Computed values

Within r2SCAN+D4, Se2Br3Cl (space group R3) is found to have a density of 3.77 g/cm^3 and a formation energy ΔEcp relative to the most competing phases of 166 meV/atom. Within HSE06, CuZn4As3 (space group Cm) is found to have a computed VBM–CBM gap of 0.21 eV. Within r2SCAN+U, Ni2ScRuO6 (space group R3) (remark: the magnetic order is undecided) is found to have a site magnetic moment (max.) of 1.62 Bohr magnetons. Th2UO6 (space group P-3m1) was studied in r2SCAN+U, where its atomic volume equals 14.3 Å³/atom. CoSiP (space group Pmn21) (spin-paired calculation) was studied in r²SCAN, where its atomic volume equals 12.9 Å³/atom. Within r2SCAN+rVV10, Na2GeS3 (space group Cc) is found to have a density of 2.45 g/cm^3, a formation energy ΔEcp relative to the most competing phases of 49 meV/atom and a cohesive energy Ec of 3.54 eV/atom. As measured, Na2GeS3 (monoclinic, P21/c) has a density of 2.6 g/cm³ (calculated from lattice parameters, X-ray). Within PBE, holmium arsenide (space group Fm-3m) is found to have a density of 8.21 g/cm^3, a formation energy ΔEcp relative to the most competing phases of -376 meV/atom and a total DOS at the Fermi energy of 0.11 per eV per atom. Within HSEsol, sodium phosphide (space group P63cm) is found to have an E_form of -0.39 eV/atom. When Na3P (Na3As type, P63/mmc) is measured, the formation enthalpy is -32 kcal/mol. yttrium niobate (space group P2/c) was studied in PBEsol, where its atomic volume equals 12.0 Å³/atom. In the lab, YNbO4 (C2/c) shows a volume of 12.22 Å³/atom (diffraction). PdSnSb (space group F-43m) was studied in r²SCAN, where its density equals 8.20 g/cm^3, its cohesive energy Ec equals 3.57 eV/atom and its total DOS at the Fermi energy equals 0.56 per eV per atom. silver bromide (space group P42/mmc) was studied in HSE06, where its computed VBM–CBM gap equals 1.48 eV. Experimentally, AgBr (Fm-3m) has a band gap of 2.8 eV. NbSCl (space group R3m) was studied in r²SCAN, where its atomic volume equals 21.1 Å³/atom.